Simulation summary

Q: What does r²SCAN give for Zn$_4$Mg$_2$Se$_4$TeS [#8] (remark: without LO-TO splitting)?
A: The top optical phonon is 334 cm-1.

Q: What does GGA-PBEsol give for Zr2WRh [P4/mmm] (remark: without LO-TO splitting)?
A: The top optical phonon is 239 cm-1.

Q: What does LDA give for PbSr$_3$S$_4$ [#123] (remark: without LO-TO splitting)?
A: The top optical phonon is 246 cm-1.

Task: estimate the r²SCAN result for hcp Al [P63/mmc] (+0.8% uniaxial strain along [0001]) (remark: without LO-TO splitting).
Answer: top optical phonon 329 cm-1

Q: What does r²SCAN+rVV10 give for GeSbSe$_3$ [#160] (with the lattice vectors of GeSbTe$_3$) (remark: without LO-TO splitting)?
A: The top optical phonon is 198 cm-1.

Task: estimate the GGA-PBEsol result for In3SbSe2 [I4/mmm] (+1.6% uniaxial strain along [110]) (remark: without LO-TO splitting).
Answer: top optical phonon 154 cm-1

Q: What does GGA-PBEsol give for V4WFe [Cmmm] (remark: without LO-TO splitting)?
A: The top optical phonon is 336 cm-1.

Task: estimate the rVV10 result for t-Se (remark: doubtful: it relaxed to a cell whose proportions differ from the given one's by over 8%; without LO-TO splitting).
Answer: top optical phonon 193 cm-1
In the lab, it shows a highest zone-centre phonon of 233 cm⁻¹ (trigonal, vibrational spectroscopy).